First-principles data

Calculations on monoclinic Sc4GeTe4 [C2/m] with r2SCAN meta-GGA (remark: without scattering by electrons) yield a lattice thermal conductivity along the a axis at 300 K from the Boltzmann transport equation with r2SCAN of 3.87 W m-1 K-1, a phonon thermal conductivity along b at 300 K from r²SCAN Boltzmann transport calculations of 6.24 W m-1 K-1, a r2SCAN BTE lattice thermal conductivity along c at 300 K of 3.80 W m-1 K-1, an average lattice thermal conductivity κL at 300 K without isotope scattering (Boltzmann transport equation, r2SCAN) of 4.73 W m-1 K-1 and a phonon thermal conductivity κph in the direction where it is highest, from the Boltzmann equation with r2SCAN at 300 K of 6.24 W m-1 K-1.

Calculations on ZnAlAsS [R3m] with r²SCAN+rVV10 yield a lattice thermal conductivity along the a axis at 300 K from the Boltzmann transport equation with r2SCAN of 19.82 W m-1 K-1, a phonon thermal conductivity along b at 300 K from r²SCAN Boltzmann transport calculations of 19.82 W m-1 K-1, a r2SCAN BTE lattice thermal conductivity along c at 300 K of 18.87 W m-1 K-1, a phonon mean-free-path at a normalised accumulated thermal conductivity of 0.5 at 300 K (Peierls–Boltzmann equation, r²SCAN) of 196.7 nm, an average lattice thermal conductivity κL at 300 K without isotope scattering (Boltzmann transport equation, r2SCAN) of 20.14 W m-1 K-1 and a 4ph scattering rate Γ_4ph normalised by the total rate for heat-carrying modes at 300 K (BTE with r2SCAN force constants) of 12.6 %.

With r²SCAN+rVV10, we obtain for monoclinic ordered ZnSnSb1.5As0.5 [C2] a lattice thermal conductivity along the a axis at 300 K from the Boltzmann transport equation with r2SCAN of 11.05 W m-1 K-1, a phonon thermal conductivity along b at 300 K from r²SCAN Boltzmann transport calculations of 10.99 W m-1 K-1, a r2SCAN BTE lattice thermal conductivity along c at 300 K of 10.90 W m-1 K-1, a phonon mean-free-path at a normalised accumulated thermal conductivity of 0.5 at 300 K (Peierls–Boltzmann equation, r²SCAN) of 202.3 nm, an average lattice thermal conductivity κL at 300 K without isotope scattering (Boltzmann transport equation, r2SCAN) of 11.17 W m-1 K-1 and a 4ph scattering rate Γ_4ph normalised by the total rate for heat-carrying modes at 300 K (BTE with r2SCAN force constants) of 11.9 %.

Calculations on cubic IrSbTe [P213] with r2SCAN meta-GGA yield a lattice thermal conductivity along the a axis at 300 K from the Boltzmann transport equation with r2SCAN of 17.75 W m-1 K-1, a phonon thermal conductivity along b at 300 K from r²SCAN Boltzmann transport calculations of 17.75 W m-1 K-1, a r2SCAN BTE lattice thermal conductivity along c at 300 K of 17.75 W m-1 K-1, a phonon mean-free-path at a normalised accumulated thermal conductivity of 0.5 at 300 K (Peierls–Boltzmann equation, r²SCAN) of 74.8 nm, an average lattice thermal conductivity κL at 300 K without isotope scattering (Boltzmann transport equation, r2SCAN) of 18.50 W m-1 K-1 and a 4ph scattering rate Γ_4ph normalised by the total rate for heat-carrying modes at 300 K (BTE with r2SCAN force constants) of 4.2 %.

With r²SCAN+rVV10, we obtain for tetragonal ordered Cd0.5Zn0.5Te [I-42d] a lattice thermal conductivity along the a axis at 300 K from the Boltzmann transport equation with r2SCAN of 5.53 W m-1 K-1, a phonon thermal conductivity along b at 300 K from r²SCAN Boltzmann transport calculations of 5.53 W m-1 K-1, a r2SCAN BTE lattice thermal conductivity along c at 300 K of 5.08 W m-1 K-1, a phonon mean-free-path at a normalised accumulated thermal conductivity of 0.5 at 300 K (Peierls–Boltzmann equation, r²SCAN) of 168.4 nm, an average lattice thermal conductivity κL at 300 K without isotope scattering (Boltzmann transport equation, r2SCAN) of 5.45 W m-1 K-1 and a 4ph scattering rate Γ_4ph normalised by the total rate for heat-carrying modes at 300 K (BTE with r2SCAN force constants) of 21.2 %. Experiment gives Cd0.5Zn0.5Te (alloy, F-43m) a thermal conductivity of 2.473 W/(m K) (295 K, photopyroelectric diffusivity and effusivity).

Calculations on CuPt-ordered Ga0.5Al0.5As [R3m] with r2SCAN meta-GGA yield a lattice thermal conductivity along the a axis at 300 K from the Boltzmann transport equation with r2SCAN of 46.24 W m-1 K-1, a phonon thermal conductivity along b at 300 K from r²SCAN Boltzmann transport calculations of 46.24 W m-1 K-1, a r2SCAN BTE lattice thermal conductivity along c at 300 K of 39.25 W m-1 K-1, a phonon mean-free-path at a normalised accumulated thermal conductivity of 0.5 at 300 K (Peierls–Boltzmann equation, r²SCAN) of 187.1 nm, an average lattice thermal conductivity κL at 300 K without isotope scattering (Boltzmann transport equation, r2SCAN) of 44.79 W m-1 K-1 and a 4ph scattering rate Γ_4ph normalised by the total rate for heat-carrying modes at 300 K (BTE with r2SCAN force constants) of 10.0 %. Experiment gives Ga0.5Al0.5As (alloy, F-43m) a thermal conductivity of 11 W/(m K) (alloy).

With r2SCAN meta-GGA, we obtain for hexagonal Al2C [P63/mmc] (remark: without scattering by electrons) a lattice thermal conductivity along the a axis at 300 K from the Boltzmann transport equation with r2SCAN of 37.02 W m-1 K-1, a phonon thermal conductivity along b at 300 K from r²SCAN Boltzmann transport calculations of 37.02 W m-1 K-1, a r2SCAN BTE lattice thermal conductivity along c at 300 K of 44.32 W m-1 K-1, an average lattice thermal conductivity κL at 300 K without isotope scattering (Boltzmann transport equation, r2SCAN) of 39.47 W m-1 K-1 and a phonon thermal conductivity κph in the direction where it is highest, from the Boltzmann equation with r2SCAN at 300 K of 44.32 W m-1 K-1.

Calculations on Ba3GaN3 [P63/m] with r2SCAN meta-GGA yield a lattice thermal conductivity along the a axis at 300 K from the Boltzmann transport equation with r2SCAN of 1.86 W m-1 K-1, a phonon thermal conductivity along b at 300 K from r²SCAN Boltzmann transport calculations of 1.86 W m-1 K-1, a r2SCAN BTE lattice thermal conductivity along c at 300 K of 3.33 W m-1 K-1, a phonon mean-free-path at a normalised accumulated thermal conductivity of 0.5 at 300 K (Peierls–Boltzmann equation, r²SCAN) of 23.1 nm, an average lattice thermal conductivity κL at 300 K without isotope scattering (Boltzmann transport equation, r2SCAN) of 2.36 W m-1 K-1 and a 4ph scattering rate Γ_4ph normalised by the total rate for heat-carrying modes at 300 K (BTE with r2SCAN force constants) of 9.8 %.

Calculations on Ga4Bi3As [I-42m] with r²SCAN+rVV10 (remark: without scattering by electrons; metallic, and in good metals electrons carry most of the heat; the lattice part leaves out scattering by electrons, so may be too high) yield a lattice thermal conductivity along the a axis at 300 K from the Boltzmann transport equation with r2SCAN of 11.07 W m-1 K-1, a phonon thermal conductivity along b at 300 K from r²SCAN Boltzmann transport calculations of 11.07 W m-1 K-1, a r2SCAN BTE lattice thermal conductivity along c at 300 K of 8.74 W m-1 K-1, an average lattice thermal conductivity κL at 300 K without isotope scattering (Boltzmann transport equation, r2SCAN) of 10.34 W m-1 K-1 and a phonon thermal conductivity κph in the direction where it is highest, from the Boltzmann equation with r2SCAN at 300 K of 11.07 W m-1 K-1.

Calculations on beta-Al2TiO5 [Cmcm] with r2SCAN meta-GGA yield a lattice thermal conductivity along the a axis at 300 K from the Boltzmann transport equation with r2SCAN of 11.51 W m-1 K-1, a phonon thermal conductivity along b at 300 K from r²SCAN Boltzmann transport calculations of 13.25 W m-1 K-1, a r2SCAN BTE lattice thermal conductivity along c at 300 K of 12.41 W m-1 K-1, a phonon mean-free-path at a normalised accumulated thermal conductivity of 0.5 at 300 K (Peierls–Boltzmann equation, r²SCAN) of 89.3 nm, an average lattice thermal conductivity κL at 300 K without isotope scattering (Boltzmann transport equation, r2SCAN) of 12.42 W m-1 K-1 and a 4ph scattering rate Γ_4ph normalised by the total rate for heat-carrying modes at 300 K (BTE with r2SCAN force constants) of 8.6 %. Experimentally, it has a thermal conductivity of 2 W/(m K) (orthorhombic, ceramic, 293 K) and a thermal conductivity of 2 W/(m K).

With r²SCAN+rVV10, we obtain for orthorhombic ThSe2 [Pnma] a lattice thermal conductivity along the a axis at 300 K from the Boltzmann transport equation with r2SCAN of 1.81 W m-1 K-1, a phonon thermal conductivity along b at 300 K from r²SCAN Boltzmann transport calculations of 1.53 W m-1 K-1, a r2SCAN BTE lattice thermal conductivity along c at 300 K of 1.56 W m-1 K-1, a phonon mean-free-path at a normalised accumulated thermal conductivity of 0.5 at 300 K (Peierls–Boltzmann equation, r²SCAN) of 16.6 nm, an average lattice thermal conductivity κL at 300 K without isotope scattering (Boltzmann transport equation, r2SCAN) of 1.66 W m-1 K-1 and a 4ph scattering rate Γ_4ph normalised by the total rate for heat-carrying modes at 300 K (BTE with r2SCAN force constants) of 8.6 %.

Calculations on orthorhombic SrY2O4 [Pnma] with r2SCAN meta-GGA yield a lattice thermal conductivity along the a axis at 300 K from the Boltzmann transport equation with r2SCAN of 3.11 W m-1 K-1, a phonon thermal conductivity along b at 300 K from r²SCAN Boltzmann transport calculations of 7.13 W m-1 K-1, a r2SCAN BTE lattice thermal conductivity along c at 300 K of 2.87 W m-1 K-1, a phonon mean-free-path at a normalised accumulated thermal conductivity of 0.5 at 300 K (Peierls–Boltzmann equation, r²SCAN) of 20.1 nm, an average lattice thermal conductivity κL at 300 K without isotope scattering (Boltzmann transport equation, r2SCAN) of 4.38 W m-1 K-1 and a 4ph scattering rate Γ_4ph normalised by the total rate for heat-carrying modes at 300 K (BTE with r2SCAN force constants) of 11.5 %. Experiment gives it a thermal conductivity of 7.6 W/(m K) (polycrystal, 99% dense, 300 K, laser flash with DSC heat capacity).